DFT results

CsTlIn2I4 (space group P2/m, no. 10), -1% uniaxial strain parallel to [010] by DFT (r2SCAN) => calculated band gap 2.25 eV
Heusler FeCo2Ga, +2.4% biaxial (001) strain at constant perpendicular cell length by HSE03 => calculated band gap 0.00 eV [experiment: unstrained FeCo2Ga (Fm-3m): band gap = 0 eV (metallic, no gap)]
Ca2ScTaO6 (space group P4/mmm) by DFT (PBEsol) => lowest zone-center optical phonon frequency (negative if imaginary) -222.6 cm^-1, orientationally averaged electronic relative permittivity εr,∞ 4.833, directionally averaged long-wavelength refractive index 2.199, ne − no 0.007
Sc2S2Se (space group Immm, no. 71), +1% uniaxial strain parallel to [001] by DFT (r2SCAN) => calculated band gap 1.58 eV
Au5Si (space group P-62m, no. 189) by hybrid DFT (HSE06) => mean density of states in a window of roughly ±0.2 eV centred on EF 0.280 states/eV per atom
Nd2AuZnSi2 (space group P-6m2, no. 187) by DFT (PBEsol) => a-axis lattice constant 4.251 angstrom, cell parameter along the c axis 8.102 angstrom, ρ 7.948 g/cm3, ⟨dNN⟩ 2.691 angstrom, min. Si–1NN distance 2.455 angstrom, maximum first-shell bond length around silicon 2.455 angstrom
MgBeGe2P4 (space group I-4, no. 82), with the lattice vectors of MgBeSn2P4 by DFT (PBEsol) => lowest zone-center optical phonon frequency (negative if imaginary) 123.4 cm^-1
ZrNbW2N2 (space group Amm2) by hybrid DFT (HSE06) => calculated band gap 0.00 eV
LaTiSi3 (space group P63/mmc) by DFT-LDA => volume per atom 18.3 Å^3/atom
Cu3Ir4Ge2 (space group P-3m1, no. 164) by DFT (PBEsol) => mean density of states in a window of roughly ±0.2 eV centred on EF 0.538 states/eV per atom, arithmetic mean of the Voigt and Reuss shear moduli 83.61 GPa, Young's modulus (Voigt–Reuss–Hill average) 225.6 GPa, single-crystal elastic constant C11 389.6 GPa, single-crystal elastic constant C12 206.2 GPa, single-crystal elastic constant C13 173.0 GPa
HfCuSn (space group P6_3mc, no. 186) by DFT (r2SCAN) => lowest zone-center optical phonon frequency (negative if imaginary) 93.36 cm^-1
KInW2O8 (space group P-3m1, no. 164), with the lattice vectors of RbInW2O8 by DFT (PBEsol) => calculated band gap 4.54 eV
ZrLiSi (space group P-6m2, no. 187) by DFT (r2SCAN) => mean density of states in a window of roughly ±0.2 eV centred on EF 0.592 states/eV per atom, average vF 2.852 10⁵ m/s, intraband plasma frequency ωp (isotropic average) 3.091 eV, basal-plane Drude plasma energy ħω_p 2.521 eV, ωp ∥ c 3.993 eV, direction-averaged resistivity scaling figure of merit (ρ0λ) 17.41 10⁻¹⁶ Ω m²
Ru2IrAg (space group Pmmm, no. 47) by PET-OMAD-S (machine-learned potential) => bulk modulus B0 229 GPa
LuPd2Ag (space group P4/mmm, no. 123) by DFT (r2SCAN) (remark: without LO-TO splitting) => top zone-centre optical mode 173 cm^-1
MoFeCoSi (space group F-43m, no. 216) by DFT (PBEsol) => mean density of states in a window of roughly ±0.2 eV centred on EF 0.779 states/eV per atom, average vF 2.663 10⁵ m/s, DOS spin polarization near EF 30.91 %, arithmetic mean of the Voigt and Reuss shear moduli 78.46 GPa, Young's modulus (Voigt–Reuss–Hill average) 213.8 GPa, single-crystal elastic constant C11 323.0 GPa
Y3InAg2 (space group P-3m1, no. 164) by DFT (r2SCAN) => mean density of states in a window of roughly ±0.4 eV centred on EF 0.752 states/eV per atom
WZrGe2 (space group P-6m2, no. 187) by DFT (r2SCAN) => phonon-limited basal-plane resistivity at 300 K 25.00 μΩ cm, 300 K lattice-scattering resistivity along c 40.83 μΩ cm, λep 0.547, electron MFP at 300 K 5.278 nm
SrPdSb (space group Cmcm, no. 63) by DFT (PBEsol) (remark: doubtful) => mean density of states in a window of roughly ±0.4 eV centred on EF 0.667 states/eV per atom
La2NiCuC (space group P4/mmm, no. 123) by HISS => volume per atom 20.6 Å^3/atom
ZrTi2Ni3Si3 (space group P3m1) by DFT (PBEsol) => bulk modulus B0 166 GPa
Ba4Y3LuO10 (space group Cm, no. 8), -3% biaxial (010) strain at constant perpendicular cell length by DFT (PBEsol) => lowest zone-center optical phonon frequency (negative if imaginary) 78.43 cm^-1, orientationally averaged electronic relative permittivity εr,∞ 4.165, directionally averaged long-wavelength refractive index 2.041
alpha-cristobalite GeO2 (space group P4_12_12, no. 92) by revM06 => calculated band gap 7.64 eV [experiment: GeO2 (amorphous): optical gap = 5.6 eV (absorption edge, fused glass)]
TaMo4 (space group R-3m, no. 166) by DFT (PBEsol) => volume per atom 15.7 Å^3/atom